| Compound | Symmetry | System | Method | Remark | Result | measured |
|---|---|---|---|---|---|---|
| tetragonal ordered Sn0.25Si0.75 | P-4m2 | - | GW (G0W0@PBE) | - | theoretical band gap 0.6 eV | - |
| hexagonal NiS | - | +1% (0001) biaxial strain | rSCAN | - | electronic density of states near the Fermi level (within about 0.2 eV) 0.627 states/eV per atom; mean Fermi velocity ⟨v_F⟩ 3.533 10⁵ m/s; ΔE vs. the undeformed cell 1.585 meV/atom; mean biaxial stress (tension positive) 2.321 GPa | - |
| bcc Fe | Im-3m | - | GGA-PBE | - | cell volume per atom 11 Å3/atom | volume 11.64 Å³/atom (10 K, diffraction) |
| monoclinic Al2Ga2InScN6 | Cm | -0.5% (100) biaxial strain | r²SCAN | - | ΔE vs. the undeformed cell 0.655 meV/atom; mean biaxial stress (tension positive) -1.550 GPa | - |
| WVTe4 | - | sheet, on the lattice of WMoTe4 | r²SCAN | - | mean NN distance 2.717 Å; vertical height h between the lowest and highest atoms 4.074 Å; avg. NN distance at the V site (8 neighbors) 2.765 Å | - |
| NaF | F-43m | - | LDA | - | bulk modulus B_0 42 GPa | NaF (villiaumite, Fm-3m): bulk modulus 46.7 GPa (isothermal, static compression) |
| monoclinic ordered MgGe0.5Si0.5O3 | Cc | uniaxially strained by +3.6% along [010] | GGA-PBE | - | cell volume per atom 12 Å3/atom | - |
| CuNbO3 | Cc | - | MACE-MPA-0+D3(BJ) (machine-learned potential) | - | bulk modulus B_0 165 GPa | - |
| tetragonal NiTiSi2 | P4/mmm | -0.75% (110) biaxial strain | GGA-PBEsol | - | cell volume per atom 12 Å3/atom | - |
| monoclinic ordered Si0.5Ge2.5N4 | Pm | +1.6% (001) biaxial strain | B3LYP | - | theoretical band gap 4.2 eV | - |
| trigonal Cd2CaSb2 | P-3m1 | at the lattice parameters of CaMn2Sb2 | PET-OMat-S (machine-learned potential) | without LO-TO splitting | ω_max(Γ) 178 1/cm | - |
| Mg2GeSiN4 | P21 | - | PET-OMAD-S (machine-learned potential) | - | minimum optical phonon frequency ω_min at the Γ point (imaginary modes negative) 179.1 1/cm | - |
| orthorhombic ordered Nb0.5Ta0.5W | Cmm2 | - | PET-OMat-S (machine-learned potential) | - | formation enthalpy 0.0 eV atom⁻¹ | - |
| trigonal Ga4YBN6 | P3m1 | - | r²SCAN | doubtful: it includes the strain energy of another functional's geometry | formation enthalpy -0.5 eV atom⁻¹ | - |
| monoclinic SnAl2Ga2O8 | C2/m | -1% (100) biaxial strain | PET-OMat-S (machine-learned potential) | - | cell volume per atom 11 Å3/atom | - |
| hexagonal MgTe | P6_3mc | uniaxially strained by +1% along [11-20] | PET-OMat-S (machine-learned potential) | - | cell volume per atom 35 Å3/atom | - |